Calculated properties

Compound & Space group & Case & Theory & Result & expt. \\
\hline
Pb3SnS2Se2 & Pmm2 & - & HSEsol & calculated minimum direct band gap 0.291 eV & - \\
Li$_{5}$PSe & P4/mmm & - & HSE12 & calculated minimum direct band gap 3.088 eV & - \\
C$_{2}$H$_{8}$N$_{6}$NiS$_{2}$ & P2$_{1}$/c & at 1 GPa & DD-r2SCANH & calculated minimum direct band gap 4.820 eV & - \\
AsBiCa$_{2}$OSr$_{2}$ & I4mm & on the lattice of Sr2Ca2SbBiO & DD-r2SCANH & calculated minimum direct band gap 1.897 eV & - \\
BeHg$_{2}$SSe$_{2}$ & Imm2 & - & HSE06 & calculated minimum direct band gap 0.808 eV & - \\
AgLaSe$_{3}$Sr & C2/m & - & HSE06 & calculated minimum direct band gap 1.771 eV & - \\
MgZrF6 & P4/mmm & +0.8% biaxial strain in the (001) plane & HSE06 & calculated minimum direct band gap 2.287 eV & - \\
K2ZnS2 & Ibam & - & HSE06 & calculated minimum direct band gap 3.830 eV & optical gap = 3.9 eV (powder, diffuse reflectance) \\
BeCd2SSe2 & Imm2 & - & HSE06 & calculated minimum direct band gap 2.043 eV & - \\
alpha-NbO2 & I41/a & -1% biaxial strain in the (001) plane & HSE06 & calculated minimum direct band gap 1.606 eV; strain energy 2.972 meV atom⁻¹; half-trace of the in-plane stress tensor (compression negative) -4.008 GPa & - \\
C2H8BrN & C2/m & - & vdW-DF & calculated minimum direct band gap 5.008 eV & - \\
C$_{14}$H$_{4}$Br$_{10}$ & P-1 & at 1 GPa & r2SCAN+D3(BJ) & calculated minimum direct band gap 2.747 eV & - \\
ordered BaMg$_{0.5}$Zn$_{0.5}$As$_{2}$ & I-4m2 & - & TPSSh & calculated minimum direct band gap 0.485 eV & - \\
Cs$_{6}$OSe$_{2}$ & P-3m1 & at 1 GPa & PBEsol & calculated minimum direct band gap 2.176 eV & - \\
BaLaPSe & R3m & - & DD-RSH-CAM & calculated minimum direct band gap 1.786 eV & - \\
NaRuO3 & P21/c & - & HSE06 & calculated minimum direct band gap 0.459 eV & - \\
Ba$_{2}$BrKO$_{6}$ & Fm-3m & - & PBEsol & calculated minimum direct band gap 1.563 eV & - \\
As$_{2}$Ba$_{4}$NPZn$_{2}$ & Pm & -0.5% biaxial strain in the (001) plane & HSE06 & calculated minimum direct band gap 1.165 eV & - \\
PbCdSe2 & Pmmn & - & vdW-DF3-opt2 & calculated minimum direct band gap 0.789 eV & - \\
HP1-S$_{2}$Si & P2$_{1}$/c & +2.4% shear strain between [010] and [100] & PBEsol+D3(BJ) & calculated minimum direct band gap 3.314 eV & - \\
MgHg3S4 & C2/m & - & SCAN0 & calculated minimum direct band gap 2.555 eV & - \\
AgBrCaTe & R-3m & - & rMS-RPBEl & calculated minimum direct band gap 2.093 eV & - \\
GeSb6S10 & R-3m & +3% biaxial strain in the (0001) plane, other dimensions held & HSE06 & calculated minimum direct band gap 0.929 eV & - \\
rhombohedral S & R-3 & at 1 GPa & DD-r2SCANH & calculated minimum direct band gap 3.702 eV & - \\